Mg2Ge2P3As [Pm] was studied in r2SCAN0, where its volume equals 22.5 Å³/atom. Within SevenNet-l3i5 (machine-learned potential), tetragonal Co4Ag3 [I4/mmm] (remark: without LO-TO splitting) is found to have a highest zone-center phonon of 255 cm-1. Within r2SCAN, TaNbTi4Mo2 [P-4m2] is found to have a density of states within about 0.2 eV of the Fermi level of 1.750 states/eV per atom. Within r2SCAN, LaLiCdAs2 [P3m1] is found to have a calculated smallest direct gap of 1.387 eV. tetragonal Sc4HfTaCo6 [I4/mmm] was studied in HSE06, where its density of states within about 0.4 eV of the Fermi level equals 0.323 states/eV per atom, its spin polarisation near the Fermi level equals 37.30 % and its largest spin moment on one atom equals 1.579 μB. tetragonal Ta8V [I4/mmm] was studied in SevenNet-l3i5 (machine-learned potential), where its volume equals 17.9 Å³/atom. C4N5S3 [P-1] was studied in rev-vdW-DF2, where its calculated band gap equals 0.00 eV. Heusler MnCo2Si (under biaxial strain of +2% in the (111) plane, other dimensions fixed) was studied in HSE06, where its density of states within about 0.2 eV of the Fermi level equals 0.255 states/eV per atom, its spin polarisation near the Fermi level equals 34.19 % and its largest spin moment on one atom equals 3.513 μB. Measurements on unstrained MnCo2Si (L21, Fm-3m) find an ordered moment of 3.6 μB (for Mn). rhombohedral AlCuF6 [R-3] was studied in r2SCAN (remark: doubtful), where its electron effective mass equals 6.15 m_e. Within HSE06, hexagonal ZnAl2B6 [P63/mmc] (remark: doubtful: it includes the strain energy of another functional's geometry) is found to have an energy relative to the P6/mmm order with 50% unlike pairs of 5.864 meV/atom. Within PET-OMat-S (machine-learned potential), ZrNbPt12Sb2 [I4/mmm] is found to have a shear modulus (Hill average) of 48.85 GPa, a Young's modulus (Hill average) of 134.7 GPa, an elastic constant C11 of 223.3 GPa, an elastic constant C12 of 164.5 GPa, an elastic constant C13 of 158.6 GPa and an elastic constant C33 of 261.6 GPa. orthorhombic BaCuSO [Pmmm] (under uniaxial strain of +1.5% in the [001] direction, other dimensions fixed) was studied in r2SCAN, where its density of states within about 0.2 eV of the Fermi level equals 0.385 states/eV per atom and its mean Fermi velocity equals 4.511 10⁵ m/s. monoclinic Na2VS2F [C2/m] was studied in PBEsol, where its magnetic moment equals 0.00 μB/atom. Within LDA, orthorhombic Ta5NbMo6 [Immm] (-3% equibiaxial strain in (100)) is found to have a density of states within about 0.4 eV of the Fermi level of 0.675 states/eV per atom. tetragonal Ti2InAl [P4/mmm] (-0.8% equibiaxial strain in (100)) was studied in MACE-MPA-0 (machine-learned potential), where its volume equals 17.4 Å³/atom. trigonal Sn5Ge6C [P3m1] was studied in PBEsol, where its reflectance at 589 nm equals 43.91 %, its refractive index at 589 nm equals 4.037, its extinction coefficient at 589 nm equals 1.849, its refractive index at 193 nm equals 0.702 and its extinction coefficient at 193 nm equals 2.228. rhombohedral SrPtCuZn [R3m] was studied in vdW-DF3-opt1, where its calculated band gap equals 0.00 eV. tetragonal IrRu8 [I4/mmm] was studied in PBEsol, where its lowest optical phonon at the zone centre (negative if imaginary) equals 142.8 cm⁻¹. Within TPSSh, monoclinic Mg2Sn3ZnO6 [Pm] is found to have a calculated band gap of 1.78 eV. rhombohedral Hg5Se4Te [R3m] (-3% equibiaxial strain in (0001)) was studied in PET-MAD-S 1.6 (machine-learned potential), where its energy relative to the unstrained cell equals 12.72 meV/atom and its mean in-plane stress, positive in tension equals -2.171 GPa. Within r2SCAN, tetragonal Fe2Al3 [I4/mmm] (remark: doubtful) is found to have a magnetic moment of 0.02 μB/atom. tetragonal TiRh4Zn2Ge [P4/mmm] (P4/mmm ordering, 67% unlike pairs) was studied in r2SCAN, where its density of states within about 0.4 eV of the Fermi level equals 0.375 states/eV per atom and its energy relative to the P4/mmm order with 100% unlike pairs equals 20.58 meV/atom. hexagonal GaB5N4P2 [P-6m2] was studied in r2SCAN+rVV10, where its formation energy equals 0.08 eV/atom. Pt2CuAl [P2/m] (+1% uniaxial strain along [001]) was studied in r2SCAN, where its longest distance from Pt to its first shell of neighbours equals 2.847 Å and its mean transverse strain equals -0.378 %. Within PET-OMAD-S+D3(BJ) (machine-learned potential), hexagonal delafossite YCuO2 (-1.2% equibiaxial strain in (10-10)) is found to have a volume of 14.5 Å³/atom. Within LDA, Fe4PtPd [F-43m] (+2% uniaxial strain along [001], other dimensions held) is found to have a calculated band gap of 0.00 eV. Sr2SiO4 [I4/mmm] was studied in BEEF-vdW, where its bulk modulus equals 121 GPa. Within PBEsol+SOC, tetragonal CeIrGe3 [I4mm] is found to have a magnetic moment of 0.08 μB/atom. Within r2SCAN+D3(BJ), triclinic C26H16 [P-1] (pressurized to 1.5 GPa) is found to have a lattice constant b of 6.880 Å, a lattice constant c of 15.81 Å, a density of 1.602 g/cm³, a mean distance to the nearest neighbour of 1.157 Å, a shortest distance from C to its first shell of neighbours of 1.081 Å and a longest distance from C to its first shell of neighbours of 1.453 Å. In experiments on C26H16 (P-1), a = 6.292, b = 7.673, c = 16.424 Å (single crystal, 123 K, single-crystal X-ray diffraction, on the paper's own axes). trigonal BaFeRhO6 [P312] (pressurized to 4.5 GPa) was studied in HSE06 (remark: doubtful), where its calculated band gap equals 1.62 eV. Within HSE06+D3, C3H5NTe2 [P-1] is found to have a lattice constant a of 6.041 Å, a lattice constant b of 7.238 Å, a lattice constant c of 8.612 Å, a density of 2.974 g/cm³, a mean distance to the nearest neighbour of 1.277 Å and a shortest distance from C to its first shell of neighbours of 1.089 Å. tetragonal Ni4Ag5 [I4/mmm] (with the lattice vectors of Ni4Cu5) was studied in PBEsol, where its calculated band gap equals 0.00 eV.